| Crystal | Symmetry | System | Method | Remark | Result | observed |
|---|---|---|---|---|---|---|
| ZrSnS$_{4}$ | P2/m | 2D sheet, thickness of 2 layers | r2SCAN+rVV10 | - | valence band maximum below the vacuum level 6.9 eV | - |
| PtS2 | P-3m1 | sheet, 3 layers | optB88-vdW | - | EA 5.2 eV | - |
| ZrSnSe$_{4}$ | P2/m | 2D sheet, thickness of 2 layers | rVV10 | - | calculated bandgap 0.0 eV | - |
| Hf$_{2}$Se$_{3}$S | - | 2D sheet | PBE | - | calculated bandgap 0.5 eV | - |
| alpha-GeSe | Pnma | - | rev-vdW-DF2 | - | length of lattice vector a 11.00 Å; length of lattice vector b 3.892 Å; unit-cell parameter c 4.382 Å; mass density 5.365 g/cm3; average nearest-neighbor distance 2.589 Å; average layer spacing d$_{avg}$ 5.502 Å | a = 10.818, b = 3.833, c = 4.388 Å (powder XRD, on the paper's own axes), density 5.6 g/cm³ |
| PtNiTe2 | R3m | neutral Pt vacancy, 28-atom cell | PBEsol | - | average outward movement of the atoms coordinating the defect site -0.550 Å; greatest distance moved by any host atom 0.702 Å | - |
| AlIn$_{5}$PNAs$_{3}$Sb | P1 | - | PBE | - | formation energy referenced to the P1 phases of AlIn$_{5}$P$_{2}$As$_{3}$Sb and AlIn$_{5}$N$_{2}$As$_{3}$Sb 8.424 meV per atom | - |
| orthorhombic InS | Pnnm | (001) surface, 3.9 Å film | PBE | - | valence band maximum below the vacuum level 5.7 eV | - |
| In$_{3}$GaSe$_{2}$S$_{2}$ | P3m1 | - | PBE+D3(BJ) | - | formation energy per atom -0.6 eV atom⁻¹ | - |
| LiSrSb | Pnma | (010) surface plane, slab thickness = 7.1 Å | PBEsol | - | EA 2.1 eV | - |
| CaMnF$_{4}$ | I4/mcm | In on the Ca site (In$_\text{Ca}$), 1 out of 4 | PBE | - | net μ$_{spin}$ per cell 19 Bohr magnetons; highest spin magnetic moment among all atomic sites 4.115 Bohr magnetons | - |
| ZrTaSnS$_{6}$ | - | 2D sheet | LDA | - | density of states within about 0.4 eV of the Fermi energy 0.262 states/eV per atom | - |
| sodium antimonite | C2/c | (001) surface plane, slab thickness = 8.7 Å | r²SCAN | - | specific surface energy 0.5 J m-2 | - |
| ordered Mg0.5Cd0.5Cl2 | C2/m, monoclinic | - | GLLB-SC | doubtful | harmonic mean of the directional hole effective masses 1.630 mₑ | - |
| tin monoxide | - | neutral vacancy on the Sn sublattice (V$_\text{Sn}$) in a sheet, 36-atom supercell, O-rich conditions | MACE-MPA-0 (machine-learned potential) | - | formation energy -0.8 eV | - |
| ScTiH$_{4}$ | R$\bar{3}$m | Nb on the Ti site (Nb$_\text{Ti}$), 1 out of 4 | PBE | - | density of states within about 0.4 eV of the Fermi energy 0.335 states/eV per atom | - |
| IrPtNi2Si4 | Pm | neutral Ni interstitial, 32-atom cell | PBE | - | density of states within about 0.4 eV of the Fermi energy 0.263 states/eV per atom | - |
| Pt$_{3}$In$_{7}$ | Im$\bar{3}$m | neutral vacancy on the In sublattice (V$_\text{In}$) (7-fold site), 40-atom supercell, In-rich conditions | MS2 | doubtful: it includes the strain energy of another functional's geometry | formation energy 1.9 eV | - |
| RbSrAu$_{10}$ | P6/mmm | - | r²SCAN | doubtful | density of states within about 0.4 eV of the Fermi energy 0.318 states/eV per atom; formation energy referenced to the P6/mmm phases of RbAu$_{5}$ and SrAu$_{5}$ 8.183 meV per atom | - |
| In$_{2}$AsSb | P3m1 | (11$\bar{2}$0) surface plane, slab thickness = 6.8 Å | MACE-MPA-0 (machine-learned potential) | - | specific surface energy 0.4 J m-2 | - |
| InGa3N4 | Pc | C substituting for N (site 4 of 4), 12.5% C | PBE | - | calculated largest eigenvalue gap in the neighborhood of the Fermi level 0.863 eV; calculated E$_{LUMO}$ − E$_{HOMO}$ 0.000 eV | InGa3N4 (alloy, P63mc): band gap 2.55 eV (film, 105 nm, 295 K, optical transmission) |
| LuScSi$_{2}$O$_{7}$ | C2 | neutral vacancy on the O sublattice (V$_\text{O}$) (site 3 of 4), relative to the pure elements, supercell of 33 atoms | MACE-MPA-0+D3(BJ) (machine-learned potential) | - | formation energy 6.0 eV | - |
| HfPtS2Se2 | Pm | - | r²SCAN | doubtful: it includes the strain energy of another functional's geometry | formation energy per atom -1.0 eV atom⁻¹ | - |
| FeRh | - | (110) film, about 10 Å thick, with In for the outermost Fe | LDA | - | workfunction 4.5 eV | - |
| ordered Sr0.5Ca0.5CO3 | R-3, rhombohedral | - | MACE-MPA-0 (machine-learned potential) | - | Debye temperature (elastic) 417.8 K | - |
| SnPtS$_{2}$Se$_{2}$ | Pm | 2D sheet, thickness of 2 layers | PBE+D3(BJ) | doubtful: the k-points may have missed a band edge, or a crossing of bands | m$_{e}$* 1.05 mₑ | - |
| anti-CdCl2-type diyttrium carbide | - | (11$\bar{2}$0) surface plane, slab thickness = 3.6 Å | LDA | - | workfunction 2.9 eV | Y2C (R-3m): work function 2.9 eV (polycrystal, photoelectron spectroscopy) |
| Sr$_{4}$TeS$_{3}$ | Pm$\bar{3}$m | - | PBEsol | - | compression modulus 47 GPa | - |
| ScGaN$_{2}$ | R$\bar{3}$m | (11$\bar{2}$0) surface plane, slab thickness = 6.2 Å | LDA | doubtful: it includes the strain energy of another functional's geometry | specific surface energy 2.3 J m-2 | - |
| WC-type niobium nitride | - | W on the Nb site (W$_\text{Nb}$), 1 out of 18 | r²SCAN | - | energy of substitution 1.6 eV | - |
| Sc$_{5}$AlN$_{6}$ | P2/m | Zr on the Sc site (Zr$_\text{Sc}$) (site 2 of 3), 1 out of 10 | PW91 | - | calculated E$_{LUMO}$ − E$_{HOMO}$ 0.000 eV | - |
| AlB2-type titanium diboride | P6/mmm | - | r2SCAN+rVV10 | - | V/N 8 Å³ per atom | volume 8.59 Å³/atom (diffraction) |